DFT results

trigonal HfSiCSn in P3m1, no. 156; HISS; volume 18.5 Å³ per atom
rhombohedral In₂Al₃N₄As in R3m, no. 160; DFT (PBEsol); density of states within about 0.2 eV of the Fermi level 0.112 states/eV per atom
Rb3TlCl4 in I4/mmm; r2SCAN meta-GGA; lowest optical phonon at the zone centre (negative if imaginary) 23.57 cm⁻¹; mean electronic relative permittivity 2.650; long-wavelength refractive index (mean over directions) 1.628; birefringence (extraordinary less ordinary index) -0.021
rhombohedral LaHBrI in R3m, no. 160, on the lattice of LaFBrI; DD-PBE0; computed smallest direct gap 5.079 eV
monoclinic YCuS₂ in Cm, no. 8; DFT (PBEsol); volume 19.5 Å³ per atom; vs observed: YCuS2 (Pnma): volume 21.06 Å³/atom (diffraction)
monoclinic HfTaPd₁₀ in C2/m, no. 12; DFT-LDA (remark: doubtful: it includes the strain energy of another functional's geometry); formation energy -0.52 eV per atom
CsBC in P-6m2; r2SCAN meta-GGA; density of states within about 0.2 eV of the Fermi level 0.064 states/eV per atom; shear modulus (Hill average) 75.23 GPa; Young's modulus (Hill average) 183.1 GPa; elastic constant C11 315.7 GPa; elastic constant C12 103.3 GPa; elastic constant C13 -3.16 GPa
tetragonal SrRhGa in P4/nmm, no. 129, -0.75% biaxial strain in the (001) plane; HSE06 hybrid DFT; density of states within about 0.2 eV of the Fermi level 0.170 states/eV per atom; energy relative to the unstrained cell 1.273 meV/atom; mean in-plane stress, positive in tension -0.894 GPa
Zr2AlC in R3m; HSE06 hybrid DFT; lowest optical phonon at the zone centre (negative if imaginary) 158.8 cm⁻¹
cubic NaCsTe in F-43m, no. 216; DFT (PBEsol); lowest optical phonon at the zone centre (negative if imaginary) 77.87 cm⁻¹; mean electronic relative permittivity 4.119; long-wavelength refractive index (mean over directions) 2.030; birefringence (extraordinary less ordinary index) 0.000
trigonal Cd₃Hg₃Se₅Te in P3m1, no. 156, -1% biaxial strain in the (10-10) plane; r2SCAN meta-GGA; energy relative to the unstrained cell 1.073 meV/atom; mean in-plane stress, positive in tension -0.604 GPa
cubic La₃AlO in Pm-3m, no. 221, +1.12% shear strain between [110] and [001]; LDA+SOC; density of states within about 0.2 eV of the Fermi level 0.642 states/eV per atom
chalcopyrite MgSiP₂; r2SCAN meta-GGA; volume 20.9 Å³ per atom; vs observed: volume 20.65 Å³/atom (diffraction)
pyrite-type PtN₂, +1.5% uniaxial strain along [001], other dimensions held; r2SCAN meta-GGA (remark: without LO-TO splitting); highest zone-center phonon 890 cm⁻¹; vs observed: unstrained PtN2 (Pa-3): highest zone-centre phonon 892 cm⁻¹ (Raman)
monoclinic Sb₂SO₆ in C2/c, no. 15; PBE0-1/3; computed smallest direct gap 5.891 eV
orthorhombic PbSi₅C₆ in Pmm2, no. 25; DFT (PBEsol); hole mass (harmonic mean over directions) 0.696 m_e; shear modulus (Hill average) 154.1 GPa; Young's modulus (Hill average) 366.6 GPa; Poisson's ratio (Hill average) 0.190; longitudinal speed of sound in a polycrystal 8.873 km/s